First-principles data

HSE gives Sc3Se2S in #71 a volume per atom of 19.3 Å³ per atom.

TM predicts that ScGaAlN3 in #156 (-1.5% (0001) biaxial strain) has a volume per atom of 9.5 Å³ per atom.

rVV10 predicts that Ba2TlVO6 in #87 has a volume per atom of 14.5 Å³ per atom.

PET-OMat-S (machine-learned potential) gives Ta2C in P-31m a volume per atom of 14.0 Å³ per atom. When Ta2C (P-3m1) is measured, the volume is 13.77 Å³/atom (293 K, diffraction).

PET-OMat-S (machine-learned potential) gives MgRhNi2C in #123 a volume per atom of 11.8 Å³ per atom.

LC-ωPBE predicts that RbK2ReO4 in #82 (-1.6% (001) biaxial strain) has a volume per atom of 19.5 Å³ per atom.

optB88-vdW gives TaSi2C3 in P63mc a volume per atom of 11.7 Å³ per atom.

MACE-MPA-0 (machine-learned potential) gives Co4CuAgAl2 in #65 a volume per atom of 12.5 Å³ per atom.

PET-OMat-S (machine-learned potential) predicts that MgTi2C in R3m has a volume per atom of 15.5 Å³ per atom.

MACE-MPA-0 (machine-learned potential) gives W3Pt in #10 a volume per atom of 15.9 Å³ per atom.

r²SCAN+rVV10 predicts that Ni2Se in Cmcm has a volume per atom of 15.2 Å³ per atom.

GGA-PBEsol gives CuPt-type In0.5Ga0.5P (+2% (10-10) biaxial strain) a volume per atom of 23.3 Å³ per atom.

GAM gives Ta2V3 in #69 (under 8 GPa) a volume per atom of 15.0 Å³ per atom.

r²SCAN-L predicts that MgCdHg2Te4 in #156 has a volume per atom of 35.4 Å³ per atom.

r²SCAN+SOC gives zinc-blende SiGe in F-43m a volume per atom of 21.3 Å³ per atom.

EAM (force field) gives Pd3Ag in #166 a volume per atom of 15.2 Å³ per atom.